C4H14Li2O12P4 (C2/c): theory against experiment

Volume: calculated: r2SCAN+rVV10 9.31 Å³/atom | lab: 9.78 Å³/atom (293 K, diffraction)